Computed values

| Formula | Symmetry | Functional | Atomic volume [Å³ per atom] | experiment |
|---|---|---|---|---|
| MoTe4W | Pmma, No. 51 | rev-vdW-DF2 | 25 | - |
| Al2GaInSb4 | I-42m, No. 121 | GGA-PBE | 31 | - |
| PbS2Zn | R3m, No. 160 | PET-MAD-S 1.6 (machine-learned potential) | 24 | - |
| TaP | I41md | PET-MAD-S 1.6 (machine-learned potential) | 16 | - |
| GeSbScSe5Sn | P3m1, No. 156 | rev-vdW-DF2 | 26 | - |
| CNZr2 | P4/mmm, No. 123 | PET-MAD-S 1.6 (machine-learned potential) | 13 | - |
| AlO3Sc | R3c, No. 161 | SevenNet-l3i5 (machine-learned potential) | 10 | AlO3Sc (Pnma): volume 9.30 Å³/atom (283 K, diffraction) |
| zinc-blende InP | F-43m | PET-OMAD-S (machine-learned potential) | 25 | volume 25.27 Å³/atom (diffraction) |
| NaLi4ReO6 | C2 | r²SCAN | 9 | - |
| AlGa2S6Sc | R3, No. 146 | GGA-PBE | 19 | - |
| CoGeIrSi | P21, No. 4 | r²SCAN | 13 | - |
| HfPbGeSiO8 | P-1 | GGA-PBE | 11 | - |
| TiSiO4 | P21 | rigid-ion Morse (force field) | 20 | - |
| Bi7SbTe12 | R3m, No. 160 | PET-OMat-S+D3(BJ) (machine-learned potential) | 34 | - |
| HfN2Nb | P-6m2, No. 187 | PET-MAD-S 1.6 (machine-learned potential) | 11 | - |
| Pd2SSe2Te | P21, No. 4 | PET-OMAD-S (machine-learned potential) | 23 | - |
| C | R-3m | optB86b-vdW | 9 | C (Fd-3m): volume 5.67 Å³/atom (diffraction) |
| FPPb2 | R-3m, No. 166 | GGA-PBE | 23 | - |
| MgZnGe2O6 | R3 | LDA | 10 | - |
| MgO4Zn3 | Pm-3m, No. 221 | GGA-PBEsol | 10 | - |
| AlAsGaN | Cm, No. 8 | PET-OMAD-S (machine-learned potential) | 16 | - |
| R8 Ge | R-3, No. 148 | r²SCAN | 21 | Ge (Fd-3m): volume 22.63 Å³/atom (298 K, diffraction) |
| F3In | R-3c, No. 167 | r²SCAN | 15 | volume 15.19 Å³/atom (diffraction) |
| LaO8Ta2Y | P2, No. 3 | SevenNet-l3i5 (machine-learned potential) | 13 | - |